ZnSnPAs in #160; r²SCAN; softest optical mode frequency at q = 0 (negative if unstable): 58.08 cm⁻¹; average lattice thermal conductivity at 300 K: 20.54 W m⁻¹ K⁻¹; phonon thermal conductivity κph in the plane normal to c at 300 K: 25.83 W m⁻¹ K⁻¹; c-axis κ_lat at 300 K: 9.954 W m⁻¹ K⁻¹; directionally averaged lattice thermal conductivity at 300 K without isotope scattering: 21.81 W m⁻¹ K⁻¹ [lab value: ZnSnPAs (alloy, I-42d): thermal conductivity 2.3 W/(m K) (300 K, flash thermal diffusivity)]
SrCu2Te2 in #139, uniaxially strained by +2.4% along [100]; HSE06; softest optical mode frequency at q = 0 (negative if unstable): 38.90 cm⁻¹
MgYCu2 in #225; GGA-PBEsol; softest optical mode frequency at q = 0 (negative if unstable): 83.64 cm⁻¹
AgTe2S in #8; GGA-PBEsol; softest optical mode frequency at q = 0 (negative if unstable): 54.69 cm⁻¹; electron mean free path λ (300 K): 2.611 nm